First-principles data

compound & symmetry & system & method & phonon-limited resistivity at 300 K [μΩ cm] & experiment \\
\hline
orthorhombic OsB2 & Pmmn & at 3 GPa & DFT-r2SCAN & 25.0 & OsB2 (orthorhombic, Pmmn) at ambient pressure: resistivity = 36 μΩ cm (ceramic, 300 K, four-probe ac resistivity) \\
Ba4SbP & P4/mmm & on the lattice of Ba4AsP & DFT-PBEsol & 80.0 & - \\
tetragonal VTa$_{2}$W$_{3}$ & P4/mmm & lattice parameters set to TiTa$_{2}$W$_{3}$ values & DFT-PBEsol & 8.3 & - \\
tetragonal IrRu & I4$_{1}$/amd & - & DFT-PBEsol & 6.4 & - \\
orthorhombic TaHfMo$_{2}$P$_{4}$ & Amm2 & lattice parameters set to TaNbMo$_{2}$P$_{4}$ values & DFT-r2SCAN & 27.7 & - \\
cubic NbCd$_{3}$ & Pm-3m & - & DFT-r2SCAN & 13.9 & - \\
rhombohedral SrMgCu$_{2}$ & R3m & - & DFT-r2SCAN & 13.8 & - \\
TiIrRuCu & Pmmm & - & DFT-PBEsol & 19.2 & - \\